Within HSEsol, GdPt2 [Fd-3m] is found to have an enthalpy of formation of -1.19 eV/atom. In the lab, it shows a formation enthalpy of -299.9 kJ/mol (powder, direct synthesis calorimetry). Within PBE+D3, cubic thallium chloride [Pm-3m, cubic] (remark: D3 may have made this false; of the electrons alone, at long wavelengths) is found to have an index of refraction of 2.23 and a n_max − n_min of 0.000. As measured, it has a refractive index of 2.247 (cubic, at 589 nm). Within r2SCAN+rVV10, monoclinic potassium chlorate is found to have an a-axis lattice constant of 4.608 Å, a b lattice parameter of 5.510 Å, a cell parameter along the c axis of 6.705 Å and a ∠(a, c) of 106.99 degrees. In experiments on it, a = 4.657, b = 5.591, c = 7.099 Å (single crystal, single-crystal X-ray diffraction, on the paper's own axes). Within r2SCAN0, monoclinic AsRb3S11Ta2 [Cc, monoclinic] (structure relaxed with r2SCAN+rVV10) is found to have a calculated smallest valence-to-conduction band separation at the same k-point of 3.73 eV. When it is measured, the optical gap is 2.21 eV (powder, electronic absorption spectroscopy). Within r2SCAN, Reuss's bound at 300 K, carobbiite (potassium fluoride) is found to have a compression modulus of 31 GPa. When it is measured, the bulk modulus is 34.2 GPa (4.2 K). gamma-CuI [F-43m] was studied in LDA, where its enthalpy of formation equals -0.11 eV/atom. Experiment gives CuI (F-43m) a formation enthalpy of -67.8 kJ/mol (298.15 K). Within vdW-DF3-opt2, CdCl2-type cobalt chloride [R-3m, rhombohedral] is found to have an enthalpy of formation of -0.73 eV/atom. Experimentally, it has a formation enthalpy of -312.5 kJ/mol (hexagonal, 298 K). Within PET-OMAD, harmonic, on a structure that the potential relaxed and DFT didn't, double perovskite barium magnesium tungstate (remark: without LO-TO splitting) is found to have a highest optical phonon frequency at Γ of 800 cm^-1. In experiments on Ba2MgWO6 (Fm-3m), the highest zone-centre phonon is 812 cm⁻¹ (powder, Raman). triclinic CuSO4·5H2O [P-1, triclinic] was studied in r2SCAN0, where its calculated energy band gap equals 6.02 eV. Within BEEF-vdW, Nowotny–Juza CdLiP is found to have an enthalpy of formation of -0.47 eV/atom. Within revTPSS, orthorhombic potassium sulfate is found to have a calculated smallest valence-to-conduction band separation at the same k-point of 5.63 eV. Within PBE+D3, chalcopyrite LiInTe2 [I-42d] is found to have an enthalpy of formation of -0.58 eV/atom. Within r2SCAN+rVV10, FeCr2O4 [Fd-3m] is found to have a local spin moment on Fe of 3.22 Bohr magnetons and a local spin moment on Cr of 2.42 Bohr magnetons. Within HSE06+D3, spinel tricobalt tetrasulfide (remark: in its own antiferromagnetic order) is found to have a net magnetization of 0.00 μB per atom. Within HSE06+D3, C14 Cr2Ti [P63/mmc, hexagonal] is found to have a local spin moment on Ti of 0.29 Bohr magnetons and a local spin moment on Cr of 1.58 Bohr magnetons. corundum-type Mg4O9Ta2 was studied in GGA-PBE (remark: the highest of several in any direction), where its zone-centre longitudinal optic mode frequency equals 776 cm^-1. Within r2SCANh, tetragonal Ag5CsTe3 [P42/mnm, tetragonal] (structure relaxed with r2SCAN+rVV10) is found to have a calculated energy band gap of 0.64 eV. kagome Fe3Sn2 [R-3m, rhombohedral] was studied in HSEsol, where its net magnetization equals 1.65 μB per atom. Experimentally, it has a net moment of 1.26 μB/atom (roughly, at 5 K, by magnetometry, on a single crystal). Within PBE0, Tl2Hg3Se4 [C2/c] is found to have a calculated energy band gap of 2.67 eV. When it is measured, the optical gap is 1.57 eV (at an unstated temperature). Within r2SCAN+rVV10, triclinic B4Be4Na2O11 [P1, triclinic] is found to have an enthalpy of formation of -2.73 eV/atom. red bronze KMo3O9 [C2/m] was studied in revPBE, where its local spin moment on Mo equals 0.00 Bohr magnetons. Within BEEF-vdW, monoclinic strontium aluminate [P21, monoclinic] is found to have an a-axis lattice constant of 5.233 Å, a b lattice parameter of 8.951 Å, a cell parameter along the c axis of 8.563 Å and a ∠(a, c) of 93.53 degrees. When it is measured, a = 8.447, b = 8.816, c = 5.163 Å (diffraction, on the paper's own axes). Within optB88-vdW, orthorhombic barium bromide is found to have an a-axis lattice constant of 8.261 Å, a b lattice parameter of 4.949 Å and a cell parameter along the c axis of 9.958 Å. As measured, it has a = 8.276, b = 4.956, c = 9.919 Å (quoted from Brackett et al., on the paper's own axes). monoclinic AsKSe2 [Cc, monoclinic] was studied in r2SCAN+D3, where its a-axis lattice constant equals 7.720 Å, its b lattice parameter equals 10.449 Å, its cell parameter along the c axis equals 12.670 Å and its ∠(a, c) equals 108.80 degrees.